Compound; Symmetry; System; Functional; Result; lab value
Cs2CuAs (cesium copper arsenide); Cmcm; -; hybrid DFT (HSE06); "volumetric mass density 4.728 g/cc; ⟨d_NN⟩ 2.993 Å; unit-cell parameter a 11.27 Å; cell parameter along the b axis 7.741 Å; unit cell dimension c 6.510 Å; Cu–neighbour distance averaged over the 2 closest atoms 2.347 Å"; -
Hf2TaS3Se3; R3; -; r²SCAN+D3(BJ); cell volume per atom 22.5 Å³/atom; -
TiSi2 (titanium disilicide); P21/m; -; SG4; cell volume per atom 13.9 Å³/atom; TiSi2 (Fddd): volume = 14.14 Å³/atom (diffraction)
Hf3ZrN2; C2/m; C substituting for N (next to 4 Hf and 2 Zr), 1 in 12; hybrid DFT (HSE06); electronic density of states near the Fermi level (within about 0.4 eV) 0.505 states/eV per atom; -
TiPdIn; P-62m; (10-10) surface, 11.0 Å film; hybrid DFT (HSE06); "electronic density of states near the Fermi level (within about 0.2 eV) 0.254 states/eV per atom; spin polarization near E_F 6.60 %; maximum atom-resolved spin moment 0.987 μ_B"; -
LaGe5 (lanthanum germanide); Immm; neutral vacant Ge site (10-fold site), 24-atom supercell, Ge-rich conditions; DFT (r2SCAN); E_form -0.40 eV; -
Sc4SnSe2S; Imma; -; DFT (r2SCAN); S–neighbour distance averaged over the 6 closest atoms 2.763 Å; -
intermetallic BaIrIn2; R3m; -; DFT-PBEsol; "C13 34.22 GPa; C33 61.67 GPa; C44 21.51 GPa; polycrystalline Poisson's ratio ν (Hill average) 0.326; longitudinal wave velocity of the polycrystalline aggregate 3.216 km/s; transverse elastic wave velocity in the polycrystal 1.633 km/s"; -